Boltzmann equation in r2SCAN gives Mo₂WMgN₆ (R3m) (temperature: 300) a lattice thermal conductivity (κ_xx + κ_yy + κ_zz)/3 at 300 K in r2SCAN of 76.1 W/(m K), a κ_lat along the lowest-conductivity axis (T = 300 K, BTE, r²SCAN) of 30.09 W/(m K), a ratio of κ_L in the most conductive direction to that in the least conductive at 300 K (Boltzmann transport, r²SCAN) of 3.29, a mean fractional phonon linewidth at T = 300 K from r²SCAN Boltzmann transport calculations of 0.31 % and a r2SCAN BTE coherent share of κ_lat at 300 K of 0.10 %. Boltzmann equation in r2SCAN gives 3R-CuLaO₂ (temperature: 300) a lattice thermal conductivity (κ_xx + κ_yy + κ_zz)/3 at 300 K in r2SCAN of 15.0 W/(m K), a κ_lat along the lowest-conductivity axis (T = 300 K, BTE, r²SCAN) of 12.49 W/(m K), a ratio of κ_L in the most conductive direction to that in the least conductive at 300 K (Boltzmann transport, r²SCAN) of 1.61, a mean fractional phonon linewidth at T = 300 K from r²SCAN Boltzmann transport calculations of 2.57 % and a r2SCAN BTE coherent share of κ_lat at 300 K of 1.00 %. Boltzmann equation in r2SCAN predicts that ScYH₂O₂ (P4̄m2) (temperature: 300) has a lattice thermal conductivity (κ_xx + κ_yy + κ_zz)/3 at 300 K in r2SCAN of 11.1 W/(m K), a κ_lat along the lowest-conductivity axis (T = 300 K, BTE, r²SCAN) of 9.60 W/(m K), a ratio of κ_L in the most conductive direction to that in the least conductive at 300 K (Boltzmann transport, r²SCAN) of 1.23, a mean fractional phonon linewidth at T = 300 K from r²SCAN Boltzmann transport calculations of 2.60 % and a r2SCAN BTE coherent share of κ_lat at 300 K of 2.32 %. Boltzmann equation in r2SCAN gives MoWN₄ (P6̄m2) (temperature: 300) a lattice thermal conductivity (κ_xx + κ_yy + κ_zz)/3 at 300 K in r2SCAN of 131.1 W/(m K), a κ_lat along the lowest-conductivity axis (T = 300 K, BTE, r²SCAN) of 96.63 W/(m K), a ratio of κ_L in the most conductive direction to that in the least conductive at 300 K (Boltzmann transport, r²SCAN) of 1.53, a mean fractional phonon linewidth at T = 300 K from r²SCAN Boltzmann transport calculations of 0.22 % and a r2SCAN BTE coherent share of κ_lat at 300 K of 0.02 %. Boltzmann equation in r2SCAN gives Be₃GeAs₂Te₂ (P4̄m2) (temperature: 300) a lattice thermal conductivity (κ_xx + κ_yy + κ_zz)/3 at 300 K in r2SCAN of 43.2 W/(m K), a κ_lat along the lowest-conductivity axis (T = 300 K, BTE, r²SCAN) of 22.78 W/(m K), a ratio of κ_L in the most conductive direction to that in the least conductive at 300 K (Boltzmann transport, r²SCAN) of 2.35, a mean fractional phonon linewidth at T = 300 K from r²SCAN Boltzmann transport calculations of 0.23 % and a r2SCAN BTE coherent share of κ_lat at 300 K of 0.41 %. Boltzmann equation in r2SCAN predicts that PtS2 (Fd-3m) (temperature: 300) has a lattice thermal conductivity (κ_xx + κ_yy + κ_zz)/3 at 300 K in r2SCAN of 41.5 W/(m K), a κ_lat along the lowest-conductivity axis (T = 300 K, BTE, r²SCAN) of 41.52 W/(m K), a ratio of κ_L in the most conductive direction to that in the least conductive at 300 K (Boltzmann transport, r²SCAN) of 1.00, a mean fractional phonon linewidth at T = 300 K from r²SCAN Boltzmann transport calculations of 0.23 % and a r2SCAN BTE coherent share of κ_lat at 300 K of 0.86 %. When PtS2 (P-3m1) is measured, the thermal conductivity is 85.6 W/(m K) (film, 4 nm, in the basal plane, 295 K, optothermal Raman). Boltzmann equation in r2SCAN gives half-Heusler CoZrSb (temperature: 300) a lattice thermal conductivity (κ_xx + κ_yy + κ_zz)/3 at 300 K in r2SCAN of 26.3 W/(m K), a κ_lat along the lowest-conductivity axis (T = 300 K, BTE, r²SCAN) of 26.31 W/(m K), a ratio of κ_L in the most conductive direction to that in the least conductive at 300 K (Boltzmann transport, r²SCAN) of 1.00, a mean fractional phonon linewidth at T = 300 K from r²SCAN Boltzmann transport calculations of 0.43 % and a r2SCAN BTE coherent share of κ_lat at 300 K of 0.48 %. Experiment gives it a thermal conductivity of 21 W/(m K) (polycrystal, 300 K). Boltzmann equation in r2SCAN predicts that ZrLu₄Ge₂O₁₂ (C2/m) (temperature: 300) has a lattice thermal conductivity (κ_xx + κ_yy + κ_zz)/3 at 300 K in r2SCAN of 11.4 W/(m K), a κ_lat along the lowest-conductivity axis (T = 300 K, BTE, r²SCAN) of 10.61 W/(m K), a ratio of κ_L in the most conductive direction to that in the least conductive at 300 K (Boltzmann transport, r²SCAN) of 1.17, a mean fractional phonon linewidth at T = 300 K from r²SCAN Boltzmann transport calculations of 1.41 % and a r2SCAN BTE coherent share of κ_lat at 300 K of 3.88 %. Boltzmann equation in r2SCAN gives GaGe₈As (Imm2) (temperature: 300) a lattice thermal conductivity (κ_xx + κ_yy + κ_zz)/3 at 300 K in r2SCAN of 39.7 W/(m K), a κ_lat along the lowest-conductivity axis (T = 300 K, BTE, r²SCAN) of 35.30 W/(m K), a ratio of κ_L in the most conductive direction to that in the least conductive at 300 K (Boltzmann transport, r²SCAN) of 1.23, a mean fractional phonon linewidth at T = 300 K from r²SCAN Boltzmann transport calculations of 0.45 % and a r2SCAN BTE coherent share of κ_lat at 300 K of 1.97 %. Boltzmann equation in r2SCAN gives Cs₂KScB₂O₆ (P2₁) (temperature: 300) a lattice thermal conductivity (κ_xx + κ_yy + κ_zz)/3 at 300 K in r2SCAN of 0.74 W/(m K), a κ_lat along the lowest-conductivity axis (T = 300 K, BTE, r²SCAN) of 0.63 W/(m K), a ratio of κ_L in the most conductive direction to that in the least conductive at 300 K (Boltzmann transport, r²SCAN) of 1.26, a mean fractional phonon linewidth at T = 300 K from r²SCAN Boltzmann transport calculations of 5.12 % and a r2SCAN BTE coherent share of κ_lat at 300 K of 32.11 %. Boltzmann equation in r2SCAN predicts that K3Zn7TlSn6Sb10 (R3c) (temperature: 300) has a lattice thermal conductivity (κ_xx + κ_yy + κ_zz)/3 at 300 K in r2SCAN of 0.31 W/(m K), a κ_lat along the lowest-conductivity axis (T = 300 K, BTE, r²SCAN) of 0.30 W/(m K), a ratio of κ_L in the most conductive direction to that in the least conductive at 300 K (Boltzmann transport, r²SCAN) of 1.02, a mean fractional phonon linewidth at T = 300 K from r²SCAN Boltzmann transport calculations of 6.50 % and a r2SCAN BTE coherent share of κ_lat at 300 K of 47.00 %. Boltzmann equation in r2SCAN predicts that lithium oxide (Fm3̄m) (temperature: 300) has a lattice thermal conductivity (κ_xx + κ_yy + κ_zz)/3 at 300 K in r2SCAN of 22.4 W/(m K), a κ_lat along the lowest-conductivity axis (T = 300 K, BTE, r²SCAN) of 22.39 W/(m K), a ratio of κ_L in the most conductive direction to that in the least conductive at 300 K (Boltzmann transport, r²SCAN) of 1.00, a mean fractional phonon linewidth at T = 300 K from r²SCAN Boltzmann transport calculations of 2.00 % and a r2SCAN BTE coherent share of κ_lat at 300 K of 3.00 %. Boltzmann equation in r2SCAN gives MgCN2 (R-3m) (temperature: 300) a lattice thermal conductivity (κ_xx + κ_yy + κ_zz)/3 at 300 K in r2SCAN of 24.9 W/(m K), a κ_lat along the lowest-conductivity axis (T = 300 K, BTE, r²SCAN) of 23.08 W/(m K), a ratio of κ_L in the most conductive direction to that in the least conductive at 300 K (Boltzmann transport, r²SCAN) of 1.23, a mean fractional phonon linewidth at T = 300 K from r²SCAN Boltzmann transport calculations of 1.28 % and a r2SCAN BTE coherent share of κ_lat at 300 K of 1.05 %.